Simulation summary

| compound | symmetry | expt. | method | remark | result |
|---|---|---|---|---|---|
| Fe2MnGa | Fm-3m | - | BEEF-vdW | in its own antiferromagnetic order | magnetic moment 0.0 μB/atom |
| delafossite CoPdO2 | - | - | optB86b-vdW | - | volume 10 Å³/atom |
| La4Cu6MnS10 | P-1 | - | revTPSS | - | magnetic moment 0.2 μB/atom |
| HoIr2 | Fd-3m | a = 7.503 Å (diffraction) | HSE06+D3 | - | lattice constant a 7.399 Å |
| Nb2AlC MAX phase | P63/mmc | - | BEEF-vdW | without LO-TO splitting | highest zone-center phonon 627 cm-1 |
| rhombohedral GeTe | - | GeTe (Fm-3m): volume 27.27 Å³/atom (diffraction) | revTPSS | - | volume 27 Å³/atom |
| Pb3(B3O7)(NO3) | Pnma | - | hybrid DFT (HSE06) | - | calculated band gap 4.6 eV |
| corundum-type Mg4Ta2O9 | P-3c1 | - | revPBE+D3 | the highest polar mode's | TO phonon at Γ 751 cm⁻¹ |
| MAX-phase Cr2AlC | - | - | MS2 | - | spin moment of Cr 1.18 μB; spin moment of C 0.09 μB |
| Tl4Ta2S11 | P-1 | volume 25.74 Å³/atom (diffraction) | revTPSS | - | volume 26 Å³/atom |
| BaCuSeF | P4/nmm | - | optB86b-vdW | - | formation energy -2.1 eV/atom |
| cubic PrH2 | - | volume 13.80 Å³/atom (diffraction) | revTPSS | - | volume 14 Å³/atom |